DFT results

crystal  space group  theory  result  measured
double perovskite WMgBa2O6  -  PBE+U  unit-cell edge length a 8.180 Å  a = 8.108 Å (diffraction)
CrSrO4  #14  B3LYP  unit-cell edge length a 6.846 Å; cell length b 7.482 Å; unit cell dimension c 8.683 Å; angle β between lattice vectors a and c 126.18 degrees  a = 7.065, b = 7.376, c = 6.741 Å (monazite-type, P21/n setting, powder XRD, on the paper's own axes)
AlTa4C3 MAX phase  -  rVV10  unit-cell edge length a 3.118 Å; unit cell dimension c 24.842 Å  a = 3.11, c = 24.1 Å (α, 413 MAX phase)
half-Heusler LiCdP  F-43m  HSE06  unit-cell edge length a 6.089 Å  a = 6.089 Å (powder X-ray diffraction)
hexagonal WC  P-6m2  vdW-DF-cx  unit-cell edge length a 2.904 Å; unit cell dimension c 2.836 Å  a = 2.906, c = 2.838 Å (300 K, diffraction)
LiF  -  HSE06+D3  unit-cell edge length a 3.937 Å  a = 4.02 Å
Ba3Ho2P4S16  Pbcn  vdW-DF2  unit-cell edge length a 19.705 Å; cell length b 10.549 Å; unit cell dimension c 12.967 Å  a = 19.088, b = 10.248, c = 12.565 Å (293 K, diffraction, on the paper's own axes)
SbSeI  Pnma  revPBE+D3  unit-cell edge length a 8.519 Å; cell length b 4.085 Å; unit cell dimension c 10.245 Å  a = 8.708, b = 4.131, c = 10.422 Å (on the paper's own axes)
A15 PbNb3  #223  PBEsol  unit-cell edge length a 5.306 Å  a = 5.27 Å (diffraction)
Hg2Pt  #123  optB86b-vdW  unit-cell edge length a 4.764 Å; unit cell dimension c 2.962 Å  a = 4.68, c = 2.91 Å
M'-YTaO4  P2/c  r²SCAN  unit-cell edge length a 5.115 Å; cell length b 5.459 Å; unit cell dimension c 5.305 Å; angle β between lattice vectors a and c 96.46 degrees  a = 5.109, c = 5.296 Å (powder, synchrotron X-ray diffraction, on the paper's own axes)
Ag2Lu  #139  HSE06+D3  unit-cell edge length a 3.576 Å; unit cell dimension c 9.063 Å  a = 3.628, c = 9.113 Å (MoSi2 type)